Computed values

DFT (LDA) run on ZrMoCN (R3m), at 12 GPa finished: density of states within about 0.2 eV of the Fermi level = 0.356 states/eV per atom, mean Fermi velocity = 5.197 10⁵ m/s
BLYP run on BaSrScHfO6 (F-43m) finished: density of states within about 0.2 eV of the Fermi level = 0.682 states/eV per atom
AM05+SOC run on beta-PtAl (remark: doubtful: the average over energy may be far from the value at the Fermi level itself, and can even change the other way) finished: density of states within about 0.2 eV of the Fermi level = 0.345 states/eV per atom
DFT (LDA) run on CaCoNiGe2 (I-4m2), -2% biaxial strain in the (001) plane finished: density of states within about 0.2 eV of the Fermi level = 0.723 states/eV per atom, largest spin moment on one atom = 0.000 μB, mean in-plane stress, positive in tension = -2.825 GPa
r²SCAN+rVV10 run on MnGa4 (Im-3m), +3% shear strain between [110] and [001] (remark: not the ground state) finished: density of states within about 0.2 eV of the Fermi level = 0.280 states/eV per atom, spin polarisation near the Fermi level = 67.10 %, largest spin moment on one atom = 1.120 μB, energy relative to the unstrained cell = 3.507 meV/atom, shear stress = 2.231 GPa [measured: unstrained MnGa4 (cubic PtHg4 type, Im-3m): ordered moment 0.8 μB (for Mn, 1.5 K, neutron powder diffraction)]
PBEsol+SOC run on PrNi5 (P6/mmm), +2.4% biaxial strain in the (0001) plane, other dimensions held (remark: doubtful: the cells may differ in a second way, such as a distortion that only some of them made, so their differences needn't come from the stated change) finished: density of states within about 0.2 eV of the Fermi level = 2.138 states/eV per atom
DFT (r2SCAN) run on Hg4SrAs2 (R-3m), -2.4% uniaxial strain along [11-20] finished: density of states within about 0.2 eV of the Fermi level = 0.294 states/eV per atom, uniaxial stress, positive in tension = -0.435 GPa
DFT (LDA) run on PtCuPTe2 (Cmc2_1) finished: density of states within about 0.2 eV of the Fermi level = 0.246 states/eV per atom
DFT (r2SCAN) run on TaRu (P4/mmm), +1% biaxial strain in the (100) plane, other dimensions held finished: density of states within about 0.2 eV of the Fermi level = 0.944 states/eV per atom, mean Fermi velocity = 4.999 10⁵ m/s, energy relative to the unstrained cell = 5.601 meV/atom, mean in-plane stress, positive in tension = 5.820 GPa
DFT (LDA) run on Ti5In3 (Cmmm) finished: density of states within about 0.2 eV of the Fermi level = 1.220 states/eV per atom
WC run on Mg3NbAu4 (P4/mmm), +1% biaxial strain in the (001) plane (remark: doubtful: the k-mesh, or the interpolation on it, may be too coarse) finished: density of states within about 0.2 eV of the Fermi level = 0.418 states/eV per atom
DFT (LDA) run on Hf2AuAl (I4/mmm) finished: density of states within about 0.2 eV of the Fermi level = 0.873 states/eV per atom, mean Fermi velocity = 4.326 10⁵ m/s
vdW-DF-C09 run on Ca2Au4Zn3Ga (P-4m2) (remark: doubtful) finished: density of states within about 0.2 eV of the Fermi level = 0.421 states/eV per atom
MS-PBEl run on ScTiMn4 (F-43m), spins parallel finished: density of states within about 0.2 eV of the Fermi level = 0.736 states/eV per atom, spin polarisation near the Fermi level = 33.87 %, largest spin moment on one atom = 0.928 μB
DFT (r2SCAN) run on TaMo2W3Al2 (C2), -1% biaxial strain in the (001) plane finished: density of states within about 0.2 eV of the Fermi level = 0.289 states/eV per atom, energy relative to the unstrained cell = 5.705 meV/atom, mean in-plane stress, positive in tension = -5.683 GPa
DFT (r2SCAN) run on BaPdBiO6 (P312) finished: density of states within about 0.2 eV of the Fermi level = 0.980 states/eV per atom